Simulation summary

crystal  symmetry  system  theory  remark  magnetic moment [μB/atom]  lab value
MnNi2Sb  P4/mmm  on the lattice of MnNi2As  PBEsol  doubtful: it relaxed to a cell whose proportions differ from the given one's by over 8%  0.0  unstrained MnNi2Sb (Fm-3m): saturation moment per atom = 0.8175 μB (low-temperature magnetization)